SrCaCd4Sb4 (space group C2/m) was studied in DFT-r2SCAN, where its computed band gap equals 0.5 eV. Experimentally, S (Fddd) has a band gap of 2.5 eV. Within revPBE+D3(BJ), trigonal S (space group P3_221) is found to have a computed band gap of 1.4 eV. Within HSE06@PBE, the (10-10) facet of trigonal Ca2NH (space group P-3m1) (9.0 Å thick layer) is found to have a computed band gap of 2.1 eV. The (001) facet of ReAgO4 scheelite (11.6 Å thick layer) was studied in PW91, where its computed band gap equals 2.4 eV. A 2D form of Ga5AlTe3Se3 was studied in DFT-PBE, where its computed band gap equals 1.4 eV. Experiment gives Mg2CaN2 (P-3m1) a band gap of 3.2 eV (trigonal P-3m1, powder, 300 K, diffuse reflectance). Within DFT-PBE, trigonal Mg2CaN2 (space group P-3m1) is found to have a computed band gap of 2.0 eV. The (11-20) facet of trigonal NiFeMn (space group P3m1) (6.1 Å thick layer) was studied in DFT-PBE (remark: doubtful), where its computed band gap equals 0.0 eV. Within DFT-PBE, the (11-20) facet of rhombohedral Al2PSb (space group R3m) (12.4 Å thick layer) is found to have a computed band gap of 0.6 eV. Within rSCAN, tetragonal TiBrCl (space group P4/nmm) is found to have a computed band gap of 1.6 eV. The (010) facet of monoclinic GeSiN2O (space group Cc) (5.6 Å thick layer) was studied in HSE06@PBE, where its computed band gap equals 3.4 eV. Within DFT-r2SCAN, rhombohedral Sc3InO6 (space group R3) is found to have a computed band gap of 4.6 eV. Within DFT-PBEsol, monoclinic In2MgSb (space group Cm) is found to have a computed band gap of 0.0 eV. The (11-20) facet of rhombohedral B2NP (space group R3m) (10.1 Å thick layer) was studied in DFT (LDA), where its computed band gap equals 0.0 eV. The (110) surface of half-Heusler TiPtGe (space group F-43m) (4.2 Å film) was studied in DFT-HSE06 (remark: doubtful: the step to a band edge, which was taken from another method's bands, may not hold here), where its computed band gap equals 0.7 eV. Within DFT-PBEsol, the (10-10) facet of rhombohedral LiAgCl2 (space group R-3m) (5.4 Å thick layer) is found to have a computed band gap of 2.5 eV. In experiments on Sn3N4 (Fd-3m), the band gap is 1.6 eV (powder, soft X-ray absorption and emission spectroscopy). cubic Sn3N4 (space group I-43d) was studied in HSE06@PBE, where its computed band gap equals 1.0 eV.